First-principles data

With hybrid DFT (HSE06), we obtain for orthorhombic HfSc2O5 [Cmcm] a theoretical energy band gap of 6.60 eV.
With r2SCANh, we obtain for tetragonal In8Cu16YB7Se32 [P-4] a theoretical energy band gap of 1.52 eV.
Calculations on CaNi2Si2 [I4/mmm] with DFT (r2SCAN) yield a theoretical energy band gap of 0.00 eV.
Calculations on Pt8Sn [P-31m] with DFT (r2SCAN) yield a theoretical energy band gap of 0.00 eV.
With HSE06+D3, we obtain for orthorhombic SiAsS [Pnna] a theoretical energy band gap of 2.82 eV.
As measured, Mo0.5W0.5Se2 (monolayer, P63/mmc) has an optical gap of 1.57 eV (monolayer, 300 K, photoluminescence). With HSE06+D3, we obtain for orthorhombic MoWSe4 [Pmma] a theoretical energy band gap of 1.30 eV.
When AlCuTe2 (I-42d) is measured, the band gap is 2.06 eV. With hybrid DFT (HSE06), we obtain for chalcopyrite AlCuTe2 a theoretical energy band gap of 2.21 eV.
In experiments on Al4SiC4 (P63mc), the band gap is 2.4 eV (hexagonal, single crystal, UV-Vis-NIR transmittance). With DD-r2SCANH, we obtain for hexagonal Al4SiC4 a theoretical energy band gap of 2.24 eV.
With DFT (r2SCAN), we obtain for monoclinic PtLa2Ge [P21/m] a theoretical energy band gap of 0.00 eV.
Experiment gives Si0.5Ge0.5 (alloy, amorphous) an optical gap of 1.43 eV (film, hydrogenated a-Si,Ge:H, about 50 at.% Ge, magnetron sputtered, Tauc plot). With hybrid DFT (HSE06), we obtain for orthorhombic GeSi [Pnma] a theoretical energy band gap of 0.83 eV.
Calculations on triclinic Re2V4Ti4O25 [P-1] with hybrid DFT (HSE06) yield a theoretical energy band gap of 4.25 eV.
With hybrid DFT (HSE06), we obtain for orthorhombic InYN2 [Pna21] a theoretical energy band gap of 2.59 eV.
Calculations on trigonal HgSb2O6 [P-31m] with hybrid DFT (HSE06) yield a theoretical energy band gap of 2.14 eV.
Calculations on hexagonal Fe2Te3O9 [P63/m] with hybrid DFT (HSE06) yield a theoretical energy band gap of 3.84 eV.
With hybrid DFT (HSE06), we obtain for monoclinic IrPt5CsTe2S10 [P2/m] a theoretical energy band gap of 1.67 eV.
Calculations on La2CuNiO6 [C2/m] with hybrid DFT (HSE06) yield a theoretical energy band gap of 0.00 eV.
Calculations on triclinic ZnMg15Ge16Sb31P [P1] with HSEsol yield a theoretical energy band gap of 0.89 eV.
Experiment gives Ba3GeO (Pnma) a band gap of 0.58 eV (orthorhombic inverse perovskite, ceramic, 300 K, diffuse reflectance). With hybrid DFT (HSE06), we obtain for orthorhombic antiperovskite Ba3GeO a theoretical energy band gap of 0.64 eV.
Calculations on orthorhombic AlHgCuSe3 [C2221] with hybrid DFT (HSE06) yield a theoretical energy band gap of 1.23 eV.
Calculations on Sr2GaS3 [C2/m] with hybrid DFT (HSE06) yield a theoretical energy band gap of 2.69 eV.
Calculations on tetragonal Ru2TmSi2 [I4/mmm] with DFT (r2SCAN) (remark: 4f levels left out) yield a theoretical energy band gap of 0.00 eV.
With hybrid DFT (HSE06), we obtain for tetragonal Pr2VO8As [I-4m2] (remark: 4f levels left out) a theoretical energy band gap of 5.09 eV.
Calculations on Cs2K2ZnAl3Si4 [Cmm2] with DFT (r2SCAN) yield a theoretical energy band gap of 0.00 eV.
Calculations on monoclinic Mo4TaHf3C8 [P2/m] with DFT (r2SCAN) yield a theoretical energy band gap of 0.00 eV.